First-principles data

As$_2$SeTe$_2$ (C2/m) was studied in PBEsol+D3(BJ) (remark: doubtful: it includes the strain energy of another functional's geometry), where its enthalpy of formation equals 0.02 eV/atom.

KLiTe (P4/nmm) ((001) in-plane biaxial strain of +1.5%) was studied in PET-OMAD-S (machine-learned potential), where its mean atomic volume equals 29.5 Å³ per atom. When unstrained KLiTe (P4/nmm) is measured, the volume is 30.12 Å³/atom (diffraction).

Within SevenNet-l3i5 (machine-learned potential), CsSrWNbO6 (F-43m) is found to have a softest optical mode frequency at q = 0 (negative if unstable) of 36.69 cm-1.

silicon(IV) oxide (Cmcm) was studied in DFT-r2SCAN (remark: doubtful), where its hole conductivity effective mass (directional harmonic mean) equals 1.966 m₀.

CaAl2Si2-type BaCd$_2$As$_2$ (P$\bar{3}$m1) was studied in DFT-PBEsol, where its bulk modulus B$_0$ equals 51 GPa.

cubic Laves phase ZrW$_2$ ((001) in-plane biaxial strain of +1.5%) was studied in EAM (force field), where its mean atomic volume equals 18.8 Å³ per atom. Experimentally, unstrained ZrW2 (Fd-3m) has a volume of 18.36 Å³/atom (diffraction).

Within DFT-PBE, La2Au2SnAs (P-6m2) (-2% biaxial strain in the (0001) plane) is found to have a calculated E$_{gap}$ of 0.00 eV.

TiO2 (Fd-3m) (-1.6% uniaxial strain along [001]) was studied in DFT-PBE, where its E$_{strain}$ equals 0.732 meV per atom and its axial stress under uniaxial loading (tensile positive) equals -0.534 GPa.

Within SCAN, TaNbCN (P3m1) (remark: doubtful: it includes the strain energy of another functional's geometry) is found to have an enthalpy of formation of -0.80 eV/atom.

Within DFT-r2SCAN, Ni$_3$Fe (R$\bar{3}$m) is found to have a magnetic moment per atom of 1.22 μB/atom. Experiment gives Fe0.25Ni0.75 (Pm-3m) a saturation moment per atom of 1.22 μB (single crystal, 300 K, atomically ordered, volume magnetization).

HfGeO4 (Pmn21) was studied in MACE-MPA-0+D3(BJ) (machine-learned potential), where its bulk modulus B$_0$ equals 205 GPa. Measurements on HfGeO4 (I41/a) find a bulk modulus of 242 GPa (high-pressure angle-dispersive powder X-ray diffraction).

Within DFT-PBE, ScGe$_2$TaO$_6$ (Fm$\bar{3}$m) (under 4 GPa) is found to have a calculated E$_g$ (direct) of 1.711 eV.